DFT results

compound & space group & system & measured & functional & remark & theoretical band gap [eV] \\
\hline
Mg3HgTe2Se2 & Cmm2 & - & - & DFT-HSE06 & - & 1.87 \\
LaRhSn$_3$ & I4mm & (100)-oriented surface, 7.1 Å film & - & DFT-HSE06 & - & 0.00 \\
Br$_2$ICl & C2/m & - & - & HSE06+D3(BJ) & - & 2.02 \\
La$_2$Ni$_4$P$_3$ & I-4m2 & (100)-oriented surface, 3.9 Å film & - & DFT-HSE06 & - & 0.00 \\
thallium gallium diselenide & I4/mcm & - & TlGaSe2 (C2/c): band gap = 1.93 eV & DFT-HSE06 & - & 1.06 \\
IrSn4 & P4/nbm & - & IrSn4 (I41/acd): band gap = 0 eV (a metal, no gap) & HSEsol & - & 0.00 \\
HgZn$_2$S$_3$ & - & (11-20)-oriented film, about 8 Å thick (on the ordered crystal's own axes) & - & DFT-HSE06 & - & 2.69 \\
SrHOBr & P6$_3$mc & (11-20)-oriented surface, 8.3 Å film & - & HISS & - & 6.01 \\
AlTiSiN & P6$_3$mc & (10-10)-oriented surface, 7.4 Å film & - & SOGGA & doubtful: a label or description may not fit the structure that was computed & 0.00 \\
Ti4AlSiN2 & P-6m2 & (11-20) surface, 4.4 Å film & - & r2SCAN+D3(BJ) & - & 0.00 \\
AgInSO & P2/m & - & - & AM05 & doubtful: the cell's symmetry or starting geometry may have kept it from a lower structure & 0.00 \\
Pt$_2$Co$_3$Ru$_3$Al$_8$ & I4/mmm & - & - & MVS & - & 0.00 \\
LaPtGe$_3$ & P2/m & - & - & DFT-r2SCAN & - & 0.00 \\
GdLa2O3 & P-3m1 & (10-10) surface, 9.2 Å film & - & DFT-HSE06 & - & 0.00 \\
MnFeB$_2$ & Amm2 & - & - & PBEsol+DMFT & - & 0.00 \\
palladium selenite & C2/m & nanosheet, 1 layer & PdSeO3 (P21/m): optical gap = 2.71 eV (nanostructure, 2 layers, UV-vis absorption) & r2SCAN+rVV10 & - & 0.49 \\
Cd$_2$Hg$_2$STe$_3$ & Cm & (010)-oriented surface, 4.5 Å film & - & HISS & - & 2.60 \\
Pt$_3$Ag$_7$ & - & (110)-oriented film, about 9 Å thick ({111} on the underlying cubic axes) & - & DFT (LDA) & - & 0.00 \\
Ca$_2$PtO$_4$ & Pbam & (100)-oriented surface, 5.7 Å film & - & HISS+SOC & - & 1.96 \\
MgHg$_4$STe$_4$ & I-4m2 & (100)-oriented surface, 9.1 Å film & - & SG4 & - & 0.64 \\
zinc-blende lithium chloride & - & (110)-oriented surface, 7.7 Å film & bulk LiCl (Fm-3m): optical gap = 8.6 eV (lowest absorption peak) & DFT-HSE06 & - & 7.17 \\
Mn$_2$GaGe & I4mm & (110)-oriented surface, 7.7 Å film & - & DFT-HSE06 & - & 0.00 \\
IrIn$_3$ & Pnma & (010)-oriented surface, 8.3 Å film & bulk IrIn3 (P42/mnm): band gap = 0 eV (metallic, no gap) & DFT-HSE06 & - & 0.00 \\
Ga2SSeTe & Cm & (010) surface plane, 9.7 Å film & - & DFT-PBEsol & - & 1.41 \\